Calculated properties

* RbNbO3 [Cmcm]: DFT-r2SCAN volume 22 Å³/atom; vs experiment: RbNbO3 (P-1): volume 17.27 Å³/atom (diffraction)